r²SCAN run on Ca2In9Ga (space group P4/mmm, tetragonal) finished: permittivity at 633 nm (ε1) = -35, permittivity at 633 nm (ε2) = 17
r²SCAN run on Sr8CoMn2N8 (space group C2/m, monoclinic) finished: mean Bader charge (Sr) = 1.43 e, mean Bader charge (Co) = -0.02 e, mean Bader charge (Mn) = 0.87 e, mean Bader charge (N) = -1.65 e
r²SCAN run on CaNi2Al (space group P6_3/mmc, hexagonal) finished: reflectance (450 nm) = 52 %, reflectance (550 nm) = 49 %, reflectance (633 nm) = 52 %, reflectance (650 nm) = 54 %
r²SCAN+U run on NiAlAtO6 (space group P4_2nm, tetragonal) finished: electron effective mass = 0.33 m_e
r²SCAN run on V2Ru3Rh3 (space group Pmmm) finished: magnetisation = 0.030 T, spin polarisation at Fermi level = -2 %
r²SCAN run on monoclinic RbH2PO4 (space group P21/m) finished: volume = 13.1 Å³/atom [observed: volume 13.58 Å³/atom (diffraction)]
r²SCAN run on NbNi2Pd (space group Pmmn, orthorhombic) finished: quadrupole coupling size (Ni) = 5.93 MHz, highest NQR line (Ni) = 2.97 MHz, field gradient Vzz (Pd) = 11.0 ×10²¹ V/m², field gradient's asymmetry (Pd) = 0.20, quadrupole coupling size (Pd) = 175 MHz, highest NQR line (Pd) = 52.2 MHz
r²SCAN+rVV10 run on B5H11 (space group P21/c) finished: nearest neighbours (B–H) = 1.18 Å
r²SCAN+rVV10 shifted to the HSE06 gap run on CdZn2Te3 (space group Cc, monoclinic) finished: refractive index at 589 nm (at 11° from c) = 3.08, refractive index at 589 nm (along b) = 3.10, refractive index at 589 nm (at 30° from a) = 3.10
r²SCAN+U run on CuFe2O4 (space group P4_122, tetragonal) finished: effective density of valence states at 300 K = 3.9e+20 per cm³, distance to the next valence band of its spin = 0.00 eV, distance to the valence top of the other spin = 0.33 eV
r²SCAN+U run on Cs3Rb2NpF9 (space group P-3m1, trigonal) finished: mean Bader charge (Cs) = 0.91 e, mean Bader charge (Rb) = 0.89 e, mean Bader charge (Np) = 2.76 e, mean Bader charge (F) = -0.81 e
r²SCAN run on Li3Y2USe6 (space group C2/m) finished: nearest neighbours (Li–Se) = 2.79 Å, nearest neighbours (Y–Se) = 2.87 Å, nearest neighbours (U–Se) = 2.93 Å
r²SCAN+U run on Sr3Co3O8 (space group Cm, monoclinic) finished: volume = 12.4 Å³/atom
r²SCAN run on BiVO4 (space group Pnna, orthorhombic) finished: electrons per atom (filled shells, O 2p) = 4.8, band centre from the valence band top (filled shells, O 2p) = -2.61 eV
r²SCAN+U run on Ag2CoPdF6 (space group P-1, triclinic) finished: electron mass (at 19° from b) = 3.1 m_e, electron mass (at 18° from [10−1]) = 6.3 m_e, electron mass (at 21° from [1−11]) = 31 m_e
r²SCAN run on La2Pd4AgSn3 (space group P-4m2, tetragonal) finished: plasma frequency = 4.03 eV, rms Fermi velocity = 4.76 ×10⁵ m/s, resistivity times mean free path = 15.8 ×10⁻¹⁶ Ω m², lowest plasma frequency = 3.12 eV, highest plasma frequency = 4.42 eV, resistivity times mean free path along best axis = 13.4 ×10⁻¹⁶ Ω m²